{"compound": "TlTaBr8", "space_group": "P-1", "method": "r²SCAN+rVV10", "ΔEf [eV per atom]": -0.8}
{"compound": "LiGaGe-type lithium zinc antimonide", "method": "r²SCAN", "ΔEf [eV per atom]": -0.5}
{"compound": "Ti4O7 (tetratitanium heptaoxide)", "space_group": "C2/m, No. 12", "method": "r²SCAN+rVV10", "ΔEf [eV per atom]": -3.3, "measured": "Ti4O7 (P-1): formation enthalpy = -3389.6 kJ/mol (298 K)"}
{"compound": "GaZr2", "space_group": "P63/mmc, No. 194", "method": "GGA-PBEsol", "ΔEf [eV per atom]": -0.5, "measured": "GaZr2 (I4/mcm): formation enthalpy = -160 kJ/mol (give or take 0.022, by direct synthesis calorimetry)"}
{"compound": "GaCaLiF6", "space_group": "P-31c, No. 163", "method": "r²SCAN", "cell volume per atom [Å^3/atom]": 12}
{"compound": "Ta2SrCl12", "space_group": "I-42d, No. 122", "method": "HSE", "theoretical minimum direct energy gap [eV]": 4.03, "theoretical Eg^SOC [eV]": 3.96}
{"compound": "Tl4Pt2Sr", "space_group": "P42/mnm, No. 136", "method": "a learned potential, on a structure that the potential relaxed and DFT didn't", "V_MLIP (MLIP-relaxed geometry, not DFT-relaxed) [Å^3/atom]": 23.89, "formation energy from a machine-learning potential on its own relaxed structure without DFT relaxation [eV per atom]": -0.250, "MLIP energy above competing phases (MLIP-relaxed structure, no DFT relaxation) [meV/atom]": 102}
{"compound": "ScBr3Cl6", "space_group": "R-3, No. 148", "method": "r²SCAN+rVV10", "shear modulus of elasticity [GPa]": 5.3, "Young's modulus [GPa]": 12.8}
{"compound": "Zr5LiTe4", "space_group": "I-4, No. 82", "method": "r²SCAN+rVV10", "current spin polarisation (positive for majority spin) [%]": 0.0, "root mean square Fermi velocity [10⁵ m/s]": 3.68, "lowest Drude plasma frequency in any crystal direction [eV]": 2.06, "ρλ product [10⁻¹⁶ Ω m²]": 35.6, "resistivity times electron mean free path along the axis where the product is smallest [10⁻¹⁶ Ω m²]": 25.6, "resistivity × electron MFP, worst axis [10⁻¹⁶ Ω m²]": 44.3}
{"compound": "GaP (gallium monophosphide)", "method": "r²SCAN+D4", "electron DOS mass [mₑ]": 1.30, "smallest splitting between the lowest and next conduction bands near the conduction band minimum [eV]": 0.20, "lightest principal electron mass [mₑ]": 0.34, "maximum directional electron effective mass [mₑ]": 0.34, "interband spacing to the next-higher band at the electron band edge [eV]": 0.57, "hole density-of-states effective mass [mₑ]": 1.38, "measured": "electron mass = 0.25 m_e (n-type, cyclotron mass, B along [100], pulsed-field cyclotron resonance)"}
{"compound": "BaNaOI", "space_group": "P4/nmm, No. 129", "method": "rev-vdW-DF2", "magnetic moment per atom [μB/atom]": 0.0}
{"compound": "Al2Th2C3", "space_group": "Pnnm, No. 58", "method": "r²SCAN", "magnetic moment per atom [μB/atom]": 0.0}
{"compound": "La2GeI2", "space_group": "R-3m", "system": "temperature: 300, bands: hse06, carriers: holes, doping: 19", "method": "phonons at Γ and the response to a field (r²SCAN+rVV10)", "static dielectric constant used in AMSET": 25.8, "effective POP energy [meV]": 21}
{"compound": "ScAl3C3", "space_group": "P63/mmc", "method": "r²SCAN", "cell volume per atom [Å^3/atom]": 12, "measured": "volume = 11.68 Å³/atom (diffraction)"}
{"compound": "Sn2TlI5", "space_group": "I4/mcm, No. 140", "method": "r²SCAN with spin-orbit coupling", "r²SCAN spin-splitting energy ΔE at the VBM [meV]": 0.000, "valence-band-edge Rashba constant calculated with r²SCAN [eV Å]": 0.00, "spin splitting at the bottom of the conduction band with the r2SCAN meta-GGA [meV]": 0.000, "Rashba parameter at the conduction band minimum (r2SCAN) [eV Å]": 0.00, "valley splitting at the valence band maximum (r2SCAN) [meV]": 0.000}
{"compound": "CuAg7I5Br3", "space_group": "R3m, No. 160", "method": "HSE", "theoretical minimum direct energy gap [eV]": 2.26}
{"compound": "SnAl2ZnAs4", "space_group": "I-4, No. 82", "method": "r²SCAN", "cell volume per atom [Å^3/atom]": 24}
{"compound": "PdLiH", "space_group": "P4/mmm, No. 123", "method": "r²SCAN", "logarithmic average phonon frequency ω_log in r2SCAN [meV]": 46.9, "λ⟨ω²⟩ (r2SCAN) [meV²]": 1971}
{"compound": "Pb2(BO3)(NO3)", "space_group": "P3", "method": "r²SCAN+rVV10", "density [g cm⁻³]": 5.92, "E_coh [eV per atom]": 4.80}
{"compound": "AgBaO2", "space_group": "P42/mmc, No. 131", "method": "r²SCAN", "ΔEf [eV per atom]": -1.6}
{"compound": "CrB-type niobium monoboride", "space_group": "Cmcm, No. 63", "method": "PBEsol, Reuss's bound at 300 K", "PBEsol Reuss bulk modulus KR at 300 K [GPa]": 270}
{"compound": "SrSeBr", "space_group": "P21/c, No. 14", "method": "HSE", "theoretical minimum direct energy gap [eV]": 2.25}
{"compound": "RbZnN3O6", "space_group": "R3, No. 146", "method": "r²SCAN", "theoretical minimum direct energy gap [eV]": 2.72}
{"compound": "RbH (rubidium hydride)", "space_group": "P63/mmc, No. 194", "method": "G0W0 from r²SCAN", "smallest vertical quasi-particle gap at the G₀W₀ level with an r²SCAN reference [eV]": 5.88, "direct QP gap minus fundamental QP gap (G_0W_0 from r2SCAN) [eV]": 0.18, "measured": "RbH (Fm-3m): optical gap = 4.91 eV (at an unstated temperature, by optical transmission)"}
{"compound": "MgAg2GeS4", "space_group": "I-4, No. 82", "method": "r²SCAN", "theoretical E_gap [eV]": 1.7}
{"compound": "CaY5Cu4", "space_group": "P4/mmm", "method": "a learned potential, which relaxed it where DFT didn't", "volume V from ML-potential-only geometry optimization [Å^3/atom]": 23.80, "MLIP formation energy of the MLIP-relaxed structure [eV per atom]": -0.143, "energy above hull (E_hull) from relaxation with only a machine learning interatomic potential [meV/atom]": 50}
{"compound": "ScRuAs", "space_group": "P-62m", "method": "r²SCAN", "magnetic moment per atom [μB/atom]": 0.0}
{"compound": "LiIr(SO4)2", "space_group": "C2/m", "method": "GGA-PBEsol", "remark": "without LO-TO splitting", "highest-frequency Γ mode without LO–TO splitting [cm⁻¹]": 1290}
{"compound": "AlAg2BS4", "space_group": "I-4, No. 82", "method": "r²SCAN, of the electrons alone, at long wavelengths", "refraction index": 2.462, "Δn": 0.098}
{"compound": "Mo5GeB2", "space_group": "I4/mcm, No. 140", "method": "time-dependent r²SCAN", "position of the main maximum of −Im(1/ε) in TD-DFT [eV]": 24.2}
{"compound": "alpha-tin(II) oxide", "method": "r²SCAN, averaged at 300 K", "direction-averaged hole mass [mₑ]": 1.40}
{"compound": "KBa2SbO", "space_group": "P4/mmm", "method": "r²SCAN+rVV10", "cell volume per atom [Å^3/atom]": 30}